Simulation summary

| compound | symmetry | system | functional | atomic volume [Å³/atom] | expt. |
|---|---|---|---|---|---|
| ordered Si₃I₀.₅Br₀.₅ | P2/m | - | r2SCAN+D4 | 24.3 | - |
| NaLaCu₂As₂ | Pnnm | - | r2SCAN | 20.8 | - |
| Na2NiRuAs2 | P21/m | - | r2SCAN | 18.2 | - |
| β-Se₂Br₂ | - | - | r2SCAN+D4 | 32.6 | volume = 32.36 Å³/atom (diffraction) |
| NaTlO | P2₁/m | - | r2SCAN+rVV10 | 19.1 | - |
| BNH2 | R3m | - | r2SCAN+rVV10 | 6.1 | BNH2 (P43212): volume = 10.14 Å³/atom (diffraction) |
| TiNb₃ | Cmcm | - | r2SCAN | 17.8 | - |
| Sr₃Al₄Si₂ | P3̄m1 | - | r2SCAN | 26.0 | - |
| CaPb | Pm-3m | - | r2SCAN | 30.1 | - |
| NaCaSbF₆ | P3 | - | r2SCAN | 12.8 | - |
| Fe₃GaC | R3̄m | - | r2SCAN | 11.3 | - |
| CaSnSiS₄ | Pnma | - | r2SCAN+rVV10 | 25.0 | - |
| Ca₂P | R3̄m | - | r2SCAN+rVV10 | 34.6 | - |
| Y₂(SO₄)₃ | Pbcn | - | r2SCAN | 16.3 | volume = 15.91 Å³/atom (diffraction) |
| CaHF | F-43m | - | r2SCAN+rVV10 | 13.2 | - |
| PrPO4 | I41/a | no spin | r2SCAN+rVV10 | 11.9 | PrPO4 (P21/c): volume = 12.30 Å³/atom (diffraction) |
| BeF2 | P63mc | - | r2SCAN+rVV10 | 15.0 | BeF2 (P6222): volume = 12.43 Å³/atom (diffraction) |
| MoReO₅ | Amm2 | - | r2SCAN | 12.8 | - |
| ordered BiSBr₀.₅Cl₀.₅ | P3m1 | - | r2SCAN+D4 | 29.3 | - |
| BaTlGeH | P3m1 | - | PBEsol | 24.3 | - |
| Ca₃Mg₃W₂O₁₂ | R3 | - | r2SCAN | 11.5 | - |
| RbSr(CO₃)F | P6̄m2 | - | r2SCAN | 16.6 | volume = 16.65 Å³/atom (293 K, diffraction) |
| Na₂Zn₂AlAs₃ | P6₃mc | - | PBE | 22.3 | - |
| Mg₂ZnAsN | P4/mmm | - | r2SCAN | 14.6 | - |
| LiAlH₄ | P2₁/c | - | r2SCAN+rVV10 | 8.4 | - |
| Rb₂SrGeO₄ | P2₁/m | - | r2SCAN | 19.0 | - |
| LaAcBr₆ | P6̄ | - | r2SCAN+rVV10 | 32.1 | - |
| LaTcSiH | P4/nmm | - | r2SCAN | 17.3 | - |
| NaCl-type NaH | - | - | r2SCAN+rVV10 | 13.6 | volume = 14.53 Å³/atom (diffraction) |
| ZnNi₃O₆ | R3 | - | r2SCAN+U | 9.2 | - |
| double perovskite Cs2AgAsCl6 | Fm-3m | - | HSE06 | 29.1 | - |
| NaLaGeSe₄ | Ama2 | - | r2SCAN+rVV10 | 26.5 | - |